Calculated properties

| Compound | Symmetry | System | Functional | Remark | Result | measured |
|---|---|---|---|---|---|---|
| SrPd2In | P63/mmc, No. 194 | - | DFT (LDA) | - | density of states within about 0.2 eV of the Fermi level 0.481 states/eV per atom | - |
| CoPdSb2 | P-3m1, No. 164 | (10-10) slab, t_film = 10.3 Å | DFT-r2SCAN | - | density of states within about 0.2 eV of the Fermi level 0.493 states/eV per atom | - |
| Ti13Ni2 | P-1, No. 2 | (110) slab, t_film = 8.3 Å | DFT-PBEsol | - | density of states within about 0.2 eV of the Fermi level 1.367 states/eV per atom | - |
| NiPt | P3m1, No. 156 | - | DFT-HSE06 | - | density of states within about 0.2 eV of the Fermi level 0.340 states/eV per atom; spin polarisation near the Fermi level -16.67 %; largest spin moment on one atom 1.350 μB | Ni0.5Pt0.5 (alloy, Fm-3m): ordered moment 0.28 μB (for Ni, magnetic diffuse neutron scattering) |
| MgLaAgIn | F-43m, No. 216 | (110) slab, t_film = 10.3 Å | DFT-HSE06 | doubtful | density of states within about 0.2 eV of the Fermi level 0.494 states/eV per atom | - |
| TiS | P63/mmc | - | DFT-PBEsol | - | density of states within about 0.2 eV of the Fermi level 0.560 states/eV per atom; mean Fermi velocity 2.758 10⁵ m/s | - |
| Fe3PtNi3 | I4mm, No. 107 | - | DFT-r2SCAN | - | density of states within about 0.2 eV of the Fermi level 0.853 states/eV per atom; spin polarisation near the Fermi level -65.06 %; largest spin moment on one atom 3.172 μB | - |
| ordered Mg0.5Cd0.5Te | C2/m, No. 12 | (010) slab, t_film = 10.5 Å | BLYP | doubtful | density of states within about 0.2 eV of the Fermi level 0.273 states/eV per atom | - |
| MgAg2Cu | I4/mmm, No. 139 | - | TM | - | density of states within about 0.2 eV of the Fermi level 0.294 states/eV per atom; mean Fermi velocity 12.11 10⁵ m/s | - |
| Fe5Ir | Cmmm, No. 65 | (010) slab, t_film = 17.3 Å | v2-sregTM | - | density of states within about 0.2 eV of the Fermi level 0.792 states/eV per atom; spin polarisation near the Fermi level -31.55 %; largest spin moment on one atom 3.103 μB | - |
| PdCu3 | I4/mmm, No. 139 | (100) slab, t_film = 3.7 Å | DFT-r2SCAN | doubtful: the k-mesh, or the interpolation on it, may be too coarse | density of states within about 0.2 eV of the Fermi level 0.455 states/eV per atom | - |
| AuIn2Sn2Sb | R-3m, No. 166 | (11-20) slab, t_film = 5.4 Å | WC | doubtful | density of states within about 0.2 eV of the Fermi level 0.577 states/eV per atom | - |
| TaNb4Si3 | I4/mcm | (100) surface, 10.0 Å film | r2SCAN+SOC | - | density of states within about 0.2 eV of the Fermi level 0.736 states/eV per atom | - |
| LaRuFeSi2 | I-4m2, No. 119 | - | PBEsol+SOC | - | density of states within about 0.2 eV of the Fermi level 0.591 states/eV per atom | - |
| Sc4CS3 | I4/mmm, No. 139 | (100) slab, t_film = 12.6 Å | DFT-PBEsol | - | density of states within about 0.2 eV of the Fermi level 0.422 states/eV per atom | - |
| YbHg | Pm-3m | (110) surface, 7.8 Å film | DFT-HSE06 | doubtful | density of states within about 0.2 eV of the Fermi level 0.726 states/eV per atom | - |
| Ba2Pt | R-3m, No. 166 | (11-20) slab, t_film = 13.5 Å | r2SCAN+SOC | - | density of states within about 0.2 eV of the Fermi level 0.626 states/eV per atom | - |
| PdAu3In3Sn3 | P3m1, No. 156 | (11-20) slab, t_film = 4.4 Å | HISS | - | density of states within about 0.2 eV of the Fermi level 0.399 states/eV per atom | - |
| BaGeAs | P-6m2 | (11-20) surface, 18.3 Å film | r2SCAN+SOC | - | density of states within about 0.2 eV of the Fermi level 0.248 states/eV per atom | - |
| BaIrIn2 | Cmcm, No. 63 | - | DFT-PBEsol | - | density of states within about 0.2 eV of the Fermi level 0.472 states/eV per atom | - |
| CaAu3Zn3 | P63/m | (0001) surface, 6.3 Å film | DFT-HSE06 | doubtful | density of states within about 0.2 eV of the Fermi level 0.304 states/eV per atom | - |
| BaAg2InSe4 | I-42m, No. 121 | (100) slab, t_film = 10.8 Å | HISS | - | density of states within about 0.2 eV of the Fermi level 0.382 states/eV per atom | - |
| Heusler MgNi2In | - | - | DFT-HSE06 | - | density of states within about 0.2 eV of the Fermi level 0.393 states/eV per atom; mean Fermi velocity 8.800 10⁵ m/s | - |
| Sc3Zn4Si2 | P-62m, No. 189 | - | r2SCAN+D3(BJ)-ATM | - | density of states within about 0.2 eV of the Fermi level 0.335 states/eV per atom | - |